Simulation summary

- ScAsS3Se in P1: DFT-r2SCAN (remark: doubtful) static dielectric constant κ 16.6
- B2 RuAl in Pm-3m: DFT-r2SCAN a-axis length 2.982 Å, density ρ 8.016 g cm⁻³, average nearest-neighbor distance ⟨dNN⟩ 2.583 Å; vs measured: a = 2.992 Å (quoted from Fleischer et al.), density 7.95 g/cm³ (B2)
- NbMoSi4 in P4/mmm: DFT-PBEsol (remark: without LO-TO splitting) highest phonon wavenumber at q = 0 (without LO–TO splitting) 401 cm^-1
- ordered ScSb0.5P0.5 in P6_3/mmc: SCAN+rVV10 atomic volume 21.7 A^3/atom